Simulation summary

Calculations on Sn2Si3 [Cm] (-2% biaxial strain in the (001) plane) with PET-OMat-S (machine-learned potential) yield an E(ε) − E(0) of 6.689 meV per atom and a mean biaxial stress (tension positive) of -2.111 GPa.

With Stillinger-Weber (force field), we obtain for monoclinic CdHg2Se3 (cadmium mercury selenide) [Cm, No. 8] a V/N of 28.0 Å^3/atom.

With PBE, we obtain for orthorhombic GeSi2N4 [Imma, No. 74] ((001) biaxial strain, ε = +1.6%) a lowest zone-center optical phonon frequency (negative if imaginary) of 168.1 cm-1.

With WC, we obtain for orthorhombic Sr2OBr2 [Cmmm, No. 65] a calculated band gap E_g of 3.19 eV.

Calculations on rhombohedral In3Ga2AsSb4 [R3m, No. 160] ((0001) biaxial strain, ε = -1.6%) with vdW-DF-cx yield a N(E) within ~0.2 eV of E_F of 0.069 states/eV per atom, an E(ε) − E(0) of 4.685 meV per atom and a mean biaxial stress (tension positive) of -1.496 GPa.

Calculations on rhombohedral KAsCO [R3m, No. 160] with PBEsol yield an electron effective mass of 0.67 m_e.

With HSE06@PBE, we obtain for a sheet of CdSeMoO6 (+1% biaxial strain in its plane) a conduction band minimum below the vacuum level of 4.62 eV.

With PBEsol, we obtain for hexagonal CsLaTi2S6 (cesium lanthanum titanium sulfide) [P-6m2, No. 187] (under 3 GPa) a N(E) within ~0.2 eV of E_F of 0.287 states/eV per atom.

With GLLB-SC, we obtain for tetragonal ordered Ge2.5Sn0.5N4 [I-4, No. 82] (remark: doubtful) a hole effective mass (harmonic mean over directions) of 1.879 m_e.

With PBE, we obtain for trigonal Ti2CN [P-3m1, No. 164] (+2.25% axial strain in the [0001] direction) a N(E) within ~0.2 eV of E_F of 0.403 states/eV per atom, an average v_F of 3.823 10⁵ m/s, an E(ε) − E(0) of 7.924 meV per atom and a longitudinal stress in uniaxial tension (+) or compression (−) of 11.50 GPa.

Calculations on hexagonal RbCdI3 (rubidium cadmium iodide) [P6_3mc, No. 186] with HSE06@PBE yield a calculated direct band gap of 2.796 eV.

With MACE-MPA-0 (machine-learned potential), we obtain for tetragonal LuInN2 (lutetium indium nitride) [P4/mmm, No. 123] a lowest zone-center optical phonon frequency (negative if imaginary) of 108.3 cm-1.

Calculations on Sr2TiSnO6 [P4/mcc] with MACE-MPA-0 (machine-learned potential) yield a formation enthalpy of -2.82 eV per atom.

Calculations on tetragonal SrCr2As2 (strontium chromium arsenide) [I4/mmm, No. 139] (+1.2% axial strain in the [001] direction) with PBE yield a mean lateral strain ε_lat of -0.433 %.

With PBE, we obtain for orthorhombic ScGeSbTe4 [Cmme, No. 67] a length of lattice vector a of 8.463 Å, a unit-cell parameter b of 11.83 Å, a lattice constant c of 8.593 Å, a crystallographic density D_x of 5.789 g/cm3, a ⟨d_NN⟩ of 2.968 Å and a minimum distance from Sc to its nearest neighbors of 2.958 Å.

Calculations on tetragonal Li4Cu2GeSb [P-4m2, No. 115] ((100) biaxial strain, ε = +2.4%) with PBEsol yield a N(E) within ~0.2 eV of E_F of 0.210 states/eV per atom.

Calculations on GeBiSbTe4 [C2/m] with PET-OMat-S (machine-learned potential) yield a B_0 of 31 GPa.

Calculations on a sheet of GeSe with HSE06@PBE yield an IP of 4.39 eV.

Calculations on LuRu3B2 [P6/mmm] (+3% biaxial strain in the (0001) plane) with rSCAN yield a N(E) within ~0.2 eV of E_F of 0.649 states/eV per atom.

With SevenNet-0 (machine-learned potential), we obtain for orthorhombic intermetallic Ag6GaBi [Pmm2, No. 25] a V/N of 19.9 Å^3/atom.

Calculations on alpha-cristobalite silicon(IV) oxide [P4_12_12, No. 92] ((100) biaxial strain, ε = +2%) with PBE yield a one-third of the trace of the high-frequency dielectric tensor of 2.195. As measured, unstrained SiO2 (P41212) has an electronic permittivity of 2.2 (along c).

Calculations on orthorhombic BiOBr (bismuth(III) oxybromide) [Pnma, No. 62] ((001) biaxial strain, ε = +1.5%) with r2SCAN+D4 yield a hole effective mass (harmonic mean over directions) of 1.114 m_e.

With PBEsol, we obtain for tetragonal Y2PCl3 [P4/mmm, No. 123] ((100) biaxial strain, ε = +1.5%) an E(ε) − E(0) of 5.583 meV per atom and a mean biaxial stress (tension positive) of 2.311 GPa.

Calculations on orthorhombic TiO2 (titanium(IV) oxide) [Pbcn, No. 60] (cell parameters taken from SnO2) with r2SCAN0 yield a calculated direct band gap of 4.642 eV. In the lab, unstrained TiO2 (anatase, I41/amd) shows a smallest direct gap of 3.98 eV (experiment quoted from earlier work).

Calculations on Li3Au [Fm-3m] with PBE+SOC yield a N(E) within ~0.2 eV of E_F of 0.312 states/eV per atom and an average v_F of 7.159 10⁵ m/s.

Calculations on orthorhombic FeNiB (iron nickel boride) [Fmmm, No. 69] with SCAN yield a N(E) within ~0.2 eV of E_F of 0.553 states/eV per atom, a spin polarization near the Fermi level of -41.31 % and a largest atomic spin magnetic moment of 2.305 Bohr magnetons.

Calculations on rhombohedral WTi2V2C5 (tungsten titanium vanadium carbide) [R3m, No. 160] with PW91 yield a N(E) within ~0.2 eV of E_F of 0.343 states/eV per atom.

Calculations on orthorhombic Ti2CSi [Pmmn, No. 59] (under 12 GPa) with PET-MAD-S 1.6 (machine-learned potential) yield a V/N of 12.3 Å^3/atom.

Calculations on monoclinic ordered Mg0.5Zn0.5O [Cm, No. 8] with SevenNet-l3i5 (machine-learned potential) yield a formation enthalpy of -2.04 eV per atom.

With LAK, we obtain for rhombohedral LiInO2 (lithium indate) [R-3m, No. 166] (-0.75% axial strain in the [0001] direction) a calculated direct band gap of 3.364 eV.

With GW (G0W0 from PBE), we obtain for trigonal InGaAlP3 (indium gallium aluminum phosphide) [P3m1, No. 156] a calculated band gap E_g of 1.89 eV.

Calculations on RhAl5 [Amm2] (+3% uniaxial strain along [010]) with PBEsol yield a N(E) within ~0.2 eV of E_F of 0.398 states/eV per atom, an E(ε) − E(0) of 5.738 meV per atom and a longitudinal stress in uniaxial tension (+) or compression (−) of 3.869 GPa.